First-principles data

| crystal | space group | system | observed | functional | result |
|---|---|---|---|---|---|
| CsAuF4 | Pm-3m | - | - | G0W0 with spin-orbit coupling | theoretical band gap 7.75 eV |
| tetragonal KCuF4 | No. 140 | - | - | r2SCAN | calculated density 3.23 g/cm³; crystal binding energy relative to isolated atoms 3.53 eV/atom |
| YPd2Al3 | P6/mmm | - | - | PBE | volume 17.8 Å^3/atom |
| rhombohedral SrNi4O5 | No. 166 | - | - | r2SCAN | E_form -1.39 eV/atom |
| tetragonal Li7Zr2Tl3 | No. 139 | - | - | r2SCAN | calculated density 6.67 g/cm³; decomposition energy (negative if stable) 121 meV atom⁻¹; crystal binding energy relative to isolated atoms 2.51 eV/atom; total density of states (TDOS) at E_F 0.25 per eV per atom |
| rhombohedral NaMoO2 | No. 166 | - | - | r2SCAN | E_form -1.82 eV/atom |
| K2CrSe2 | Ibam | - | - | r2SCAN+rVV10 | modulus of elasticity in shear 9 GPa; Young's modulus 25 GPa |
| tetragonal MgMnFeF6 | No. 102 | - | - | r2SCAN+U | volume 12.1 Å^3/atom |
| hcp Re | P63/mmc | - | bulk modulus = 370 GPa | r2SCAN | bulk modulus 388 GPa |
| SmZnSn2 | P4/nmm | - | - | the Hubbard-I limit (on PBEsol, with multiplets scaled to measurement) | E(empty 4f) − E_F 1.00 eV; mean lanthanide oxidation state in the Hubbard-I limit 3 |
| CsGaI4 | F-43m | - | - | HSE06 | theoretical band gap 2.93 eV |
| orthorhombic KCuCoSe2 | No. 66 | - | - | r2SCAN+rVV10 | calculated density 4.96 g/cm³; decomposition energy (negative if stable) -14 meV atom⁻¹; crystal binding energy relative to isolated atoms 3.74 eV/atom |
| NbTcN | P4/nmm | no spin | - | r2SCAN | bulk modulus 316 GPa |
| tetragonal UNSe | No. 129 | - | - | r2SCAN+rVV10 | E_form -1.67 eV/atom |
| rhombohedral Pb2Al3I13 | No. 155 | - | - | PBE | E_form -0.68 eV/atom |
| EuZnSn | Pnma | - | - | r2SCAN | theoretical band gap 0.00 eV |
| monoclinic Li3Cu2O4 | No. 12 | - | - | r2SCAN | E_form -1.43 eV/atom |
| tetragonal CaNiAsH | No. 129 | - | - | PBEsol+DMFT at 600 K with a fixed double counting | magnetic-ion contribution to the states at the poorer edge of the DMFT gap (0 if there is no gap or a wide band sets it) 0.0 % |
| monoclinic Ti2W3HgF2 | No. 12 | - | - | the learned potential PET-MAD, at its own relaxed structure and not DFT's | equilibrium volume predicted by a machine-learned interatomic potential 15.85 Å^3/atom; MLIP formation energy (MLIP-relaxed structures) -1.182 eV/atom; MLIP energy above competing phases (MLIP-relaxed structures) 100 meV atom⁻¹ |
| rhombohedral MnCu4Te2 | No. 166 | - | - | r2SCAN+rVV10 | magnetization M 0.00 μB/atom |
| tetragonal bismuthyl iodide | - | gap: HSE06, wavelength: 589, thickness: 500 | - | r2SCAN+rVV10 with independent particles and HSE06's gap, at long wavelengths | zero-frequency IPA refractive index n(0) 2.64; static birefringence Δn (IPA) 0.227 |
| trigonal (H3O)2ThBr6 | No. 150 | - | - | r2SCAN+rVV10 | calculated density 3.73 g/cm³; decomposition energy (negative if stable) 59 meV atom⁻¹; crystal binding energy relative to isolated atoms 3.48 eV/atom |
| Na3MgVO5 | C2/m | - | - | r2SCAN | calculated density 3.55 g/cm³; decomposition energy (negative if stable) 149 meV atom⁻¹; crystal binding energy relative to isolated atoms 4.70 eV/atom |
| KCu3Se2 | P-3m1 | - | - | r2SCAN | magnetization M 0.00 μB/atom |